Computed values

InBi2 (P6/mmm), +1.6% uniaxial strain along [1-100] / SCAN / calculated band gap 0.00 eV
Ga3Al3N4P2 (P3m1), -3% uniaxial strain along [11-20] / PBEsol / average DOS within approximately ±0.4 eV of the Fermi level 0.095 states/eV per atom / energy difference ΔE with respect to the unstrained lattice 7.203 meV atom⁻¹ / axial stress under uniaxial loading (tensile positive) -5.707 GPa
Ag1 F3 Hg1 (Pm-3m, #221) / r2SCAN / ρ 6.785 g/cm³ / mean NN distance 2.421 Å / a 4.472 Å / mean bond length between the Hg site and its 6 nearest neighbours 2.236 Å
Cl6 Mg2 Mn1 (C2/m, #12), FM spin arrangement / rMS-RPBEl / maximum spin magnetic moment on a single atom 4.526 μ_B
Al1 Sn1 (P-6m2, #187) / HSE06 / average DOS within approximately ±0.2 eV of the Fermi level 0.448 states/eV per atom
Al2 Co1 Pt3 (P4mm, #99) / LDA (VWN) (remark: doubtful) / net magnetization 0.07 μB per atom
ZrNbCN (Pmma) / LAK / optical reflectivity at a wavelength of 589 nm 41.47 % / index of refraction at 589 nm 2.287 / absorption index k at 589 nm 2.197 / index of refraction at 193 nm 2.305 / absorption index k at 193 nm 2.260
Ba2 Lu1 O6 Ru1 (P4/mmm, #123), in the Sr$_{2}$LuRuO$_{6}$ lattice / PBEsol / average DOS within approximately ±0.2 eV of the Fermi level 0.417 states/eV per atom / maximum spin magnetic moment on a single atom 1.464 μ_B; vs measured: Ba2 Lu1 O6 Ru1 (Fm-3m): ordered moment = 2.43 μB (for Ru, with the magnetic form factor of Zr⁺, at 5 K, by neutron diffraction, on a powder)
S1 Se3 Sn1 Ti1 (Cm, #8), +2% (100) biaxial strain, out-of-plane dimension fixed / r2SCAN+D3(BJ) / mean NN distance 2.564 Å / minimum first-shell distance around Ti 2.405 Å / maximum first-shell Ti–neighbour separation r$_{max}$ 2.658 Å
Fe5Pt4Ni (P4/mmm) / r2SCAN / polycrystalline transverse sound velocity 2.507 km s⁻¹ / θ$_{D}$ from elastic constants 351.9 K
Mn6 S1 Te5 (R32, #155) / PBEsol+DMFT (remark: not the ground state) / long-time d-shell moment in the paramagnet (maximum over sites) 3.587 μ_B / largest instantaneous d-shell moment m$_{inst}$ 3.725 μ_B
O3-sodium cobalt oxide, +1% [1-100] uniaxial strain / WC / mean atomic volume 9.4 A^3/atom
Fe1 Nb8 (Fmmm, #69), P = 8 GPa / HSE06 / mean atomic volume 16.3 A^3/atom
MgZrPd2 (Cmmm) / PBEsol / average DOS within approximately ±0.2 eV of the Fermi level 0.608 states/eV per atom
Al1 Ga1 In2 Sb4 (Amm2, #38), -0.5% biaxial strain parallel to (001) / r2SCAN / energy difference ΔE with respect to the unstrained lattice 0.386 meV atom⁻¹ / average in-plane stress (tensile positive) -0.381 GPa
Ba1 P10 Si7 (P1, #1), +1.6% biaxial strain parallel to (001) / r2SCAN / calculated band gap 1.09 eV
Ba7 O2 Y3 (Cmmm, #65) / HSEsol / average DOS within approximately ±0.4 eV of the Fermi level 1.207 states/eV per atom
As4 Ba1 O16 Sr1 Zr2 (C2/m, #12), +3.6% shear, axes [010] and [001] / r2SCAN (remark: doubtful: the differences between the cells may be largely numerical noise or rounding) / effective mass of electrons 0.98 m_0
Co3 Cu1 Ta1 Ti1 (R3m, #160) / PET-OMat-S (machine-learned potential) (remark: without LO-TO splitting) / highest-frequency Γ mode without LO–TO splitting 388 1/cm
Ca1 Co4 O4 Sr1 (I422, #97) / PBEsol (remark: doubtful) / heat of formation -0.82 eV atom⁻¹
Ag1 Cu3 Hf4 Mg4 Zn4 (P-43m, #215) / PET-MAD-S 1.6 (machine-learned potential) / mean atomic volume 16.6 A^3/atom
C1 Ga1 Ni3 (Pm-3m, #221) / BLYP / average DOS within approximately ±0.2 eV of the Fermi level 0.535 states/eV per atom
Fe1 Mn1 Ni1 Pt1 (P4mm, #99) / PET-OMat-S (machine-learned potential) (remark: not the ground state) / lowest zone-center optical phonon frequency (negative if imaginary) 129.2 1/cm
SrCu3InS4 (Ama2) / PBE0 / calculated E$_{g}$^dir 2.755 eV